When SbOBr in P4/nmm is calculated with r2SCAN+D4, the lowest photon energy hν with α ≥ 10 μm⁻¹ is 3.325 eV, the 589 nm reflectivity is 22.76 %, the n(589 nm) is 2.824, the extinction coefficient κ (λ = 589 nm) is 0.000, the n(193 nm) is 1.521 and the extinction coefficient κ (λ = 193 nm) is 2.114. We ran GGA-PBEsol on cadmium zirconium fluoride (CdZrF₆) in Cmme, No. 67 (in the PbZrF₆ lattice) and found that its lowest photon energy hν with α ≥ 10 μm⁻¹ is 4.816 eV, its 589 nm reflectivity is 6.743 %, its n(589 nm) is 1.702, its extinction coefficient κ (λ = 589 nm) is 0.000, its n(193 nm) is 2.006 and its extinction coefficient κ (λ = 193 nm) is 0.172. When magnesium telluride (MgTe) in Fm-3m, No. 225 is calculated with GGA-PBEsol, the lowest photon energy hν with α ≥ 10 μm⁻¹ is 2.455 eV, the 589 nm reflectivity is 33.32 %, the n(589 nm) is 3.730, the extinction coefficient κ (λ = 589 nm) is 0.006, the n(193 nm) is 1.145 and the extinction coefficient κ (λ = 193 nm) is 2.713. When La3O4At in P4/mmm is calculated with r²SCAN, the lowest photon energy hν with α ≥ 10 μm⁻¹ is 4.425 eV, the 589 nm reflectivity is 14.76 %, the n(589 nm) is 2.248, the extinction coefficient κ (λ = 589 nm) is 0.000, the n(193 nm) is 2.194 and the extinction coefficient κ (λ = 193 nm) is 1.581. We ran HSE on barium zinc arsenide (BaZn₂As₂) in P-3m1, No. 164 (+1% isotropic strain within the (0001) plane) and found that its lowest photon energy hν with α ≥ 10 μm⁻¹ is 1.890 eV, its 589 nm reflectivity is 40.88 %, its n(589 nm) is 4.308, its extinction coefficient κ (λ = 589 nm) is 0.987, its n(193 nm) is 1.355 and its extinction coefficient κ (λ = 193 nm) is 2.383. We ran HLE17 on Mg₂AsN₃ in Cmc2₁, No. 36 and found that its lowest photon energy hν with α ≥ 10 μm⁻¹ is 4.379 eV, its 589 nm reflectivity is 13.16 %, its n(589 nm) is 2.139, its extinction coefficient κ (λ = 589 nm) is 0.000, its n(193 nm) is 2.633 and its extinction coefficient κ (λ = 193 nm) is 0.679. When CuC2N3 in Cmcm (+2.4% shear strain between [001] and [100]) is calculated with rev-vdW-DF2, the lowest photon energy hν with α ≥ 10 μm⁻¹ is 2.616 eV, the 589 nm reflectivity is 19.25 %, the n(589 nm) is 2.564, the extinction coefficient κ (λ = 589 nm) is 0.000, the n(193 nm) is 1.504 and the extinction coefficient κ (λ = 193 nm) is 1.274. We ran optB88-vdW on Sr₄GeSeI₂ in P2/m, No. 10 and found that its lowest photon energy hν with α ≥ 10 μm⁻¹ is 1.330 eV, its 589 nm reflectivity is 28.54 %, its n(589 nm) is 2.809, its extinction coefficient κ (λ = 589 nm) is 1.102, its n(193 nm) is 1.808 and its extinction coefficient κ (λ = 193 nm) is 1.562. When zinc nitride (ZnN₆) in C2, No. 5 (at 6 GPa) is calculated with GGA-PBEsol, the lowest photon energy hν with α ≥ 10 μm⁻¹ is 3.324 eV, the 589 nm reflectivity is 17.26 %, the n(589 nm) is 2.421, the extinction coefficient κ (λ = 589 nm) is 0.000, the n(193 nm) is 0.889 and the extinction coefficient κ (λ = 193 nm) is 2.011. We ran HSE on Mg₇HgS₆Se₂ in P3m1, No. 156 and found that its lowest photon energy hν with α ≥ 10 μm⁻¹ is 4.302 eV, its 589 nm reflectivity is 13.81 %, its n(589 nm) is 2.183, its extinction coefficient κ (λ = 589 nm) is 0.000, its n(193 nm) is 2.955 and its extinction coefficient κ (λ = 193 nm) is 0.880. When CS2 in Cmce (-2.4% biaxial strain in the (001) plane) is calculated with rVV10, the lowest photon energy hν with α ≥ 10 μm⁻¹ is 2.893 eV, the 589 nm reflectivity is 21.84 %, the n(589 nm) is 2.755, the extinction coefficient κ (λ = 589 nm) is 0.000, the n(193 nm) is 1.746 and the extinction coefficient κ (λ = 193 nm) is 0.246. We ran HSE on ZnSr₂PAs in Cmc2₁, No. 36 (at 4 GPa) and found that its lowest photon energy hν with α ≥ 10 μm⁻¹ is 2.541 eV, its 589 nm reflectivity is 30.11 %, its n(589 nm) is 3.419, its extinction coefficient κ (λ = 589 nm) is 0.205, its n(193 nm) is 1.563 and its extinction coefficient κ (λ = 193 nm) is 2.060. When anticotunnite Li₂O is calculated with DD-PBE0, the lowest photon energy hν with α ≥ 10 μm⁻¹ is 9.191 eV, the 589 nm reflectivity is 5.100 %, the n(589 nm) is 1.583, the extinction coefficient κ (λ = 589 nm) is 0.000, the n(193 nm) is 1.720 and the extinction coefficient κ (λ = 193 nm) is 0.000. Experiment gives Li2O (Fm-3m) a refractive index of 1.644 (at 589 nm, handbook value). We ran HSE on AgAlO2 in Pna21 (+1.5% uniaxial strain along [010]) and found that its lowest photon energy hν with α ≥ 10 μm⁻¹ is 4.978 eV, its 589 nm reflectivity is 9.356 %, its n(589 nm) is 1.881, its extinction coefficient κ (λ = 589 nm) is 0.000, its n(193 nm) is 2.102 and its extinction coefficient κ (λ = 193 nm) is 0.498. When Cd₂Zn₂S₂SeTe in Aem2, No. 39 is calculated with PBE0, the lowest photon energy hν with α ≥ 10 μm⁻¹ is 3.963 eV, the 589 nm reflectivity is 18.16 %, the n(589 nm) is 2.485, the extinction coefficient κ (λ = 589 nm) is 0.000, the n(193 nm) is 2.922 and the extinction coefficient κ (λ = 193 nm) is 1.544. We ran HSE on Mg₂Ge₅ZnO₈ in P4mm, No. 99 (at 0.5 GPa) and found that its lowest photon energy hν with α ≥ 10 μm⁻¹ is 3.856 eV, its 589 nm reflectivity is 16.71 %, its n(589 nm) is 2.383, its extinction coefficient κ (λ = 589 nm) is 0.000, its n(193 nm) is 2.146 and its extinction coefficient κ (λ = 193 nm) is 1.546. We ran GGA-PBEsol on BaBiSe2F in P4/nmm and found that its lowest photon energy hν with α ≥ 10 μm⁻¹ is 0.913 eV, its 589 nm reflectivity is 50.90 %, its n(589 nm) is 2.686, its extinction coefficient κ (λ = 589 nm) is 2.881, its n(193 nm) is 1.845 and its extinction coefficient κ (λ = 193 nm) is 1.356. When yttrium indium copper telluride (YInCu₂Te₄) in P2/m, No. 10 is calculated with r²SCAN, the lowest photon energy hν with α ≥ 10 μm⁻¹ is 1.533 eV, the 589 nm reflectivity is 36.23 %, the n(589 nm) is 3.599, the extinction coefficient κ (λ = 589 nm) is 1.194, the n(193 nm) is 1.444 and the extinction coefficient κ (λ = 193 nm) is 2.100. When barium lutetium oxide (Ba₂Lu₂O₅) in C2/m, No. 12 is calculated with HSE, the lowest photon energy hν with α ≥ 10 μm⁻¹ is 5.605 eV, the 589 nm reflectivity is 10.15 %, the n(589 nm) is 1.935, the extinction coefficient κ (λ = 589 nm) is 0.000, the n(193 nm) is 2.481 and the extinction coefficient κ (λ = 193 nm) is 0.472. When cesium copper selenide (CsCuSe) in P6₃/mmc, No. 194 is calculated with r²SCAN, the lowest photon energy hν with α ≥ 10 μm⁻¹ is 2.291 eV, the 589 nm reflectivity is 21.62 %, the n(589 nm) is 2.666, the extinction coefficient κ (λ = 589 nm) is 0.408, the n(193 nm) is 2.219 and the extinction coefficient κ (λ = 193 nm) is 1.248. When ilmenite-type SnCaO₃ is calculated with r²SCAN, the lowest photon energy hν with α ≥ 10 μm⁻¹ is 4.718 eV, the 589 nm reflectivity is 9.974 %, the n(589 nm) is 1.923, the extinction coefficient κ (λ = 589 nm) is 0.000, the n(193 nm) is 2.079 and the extinction coefficient κ (λ = 193 nm) is 0.436. When Bi₂GeN₂O₂ in P-3m1, No. 164 is calculated with mTASK, the lowest photon energy hν with α ≥ 10 μm⁻¹ is 3.122 eV, the 589 nm reflectivity is 21.98 %, the n(589 nm) is 2.765, the extinction coefficient κ (λ = 589 nm) is 0.021, the n(193 nm) is 1.878 and the extinction coefficient κ (λ = 193 nm) is 1.634. When CaCsSbCl₆ in P312, No. 149 (+0.5% isotropic strain within the (0001) plane) is calculated with DD-r2SCANH, the lowest photon energy hν with α ≥ 10 μm⁻¹ is 5.990 eV, the 589 nm reflectivity is 6.450 %, the n(589 nm) is 1.681, the extinction coefficient κ (λ = 589 nm) is 0.000, the n(193 nm) is 1.771 and the extinction coefficient κ (λ = 193 nm) is 1.997. When alpha-TeO₂ is calculated with r²SCAN, the lowest photon energy hν with α ≥ 10 μm⁻¹ is 3.764 eV, the 589 nm reflectivity is 16.97 %, the n(589 nm) is 2.401, the extinction coefficient κ (λ = 589 nm) is 0.000, the n(193 nm) is 1.919 and the extinction coefficient κ (λ = 193 nm) is 1.421. In the lab, it shows a refractive index of 2.26 (at 633 nm).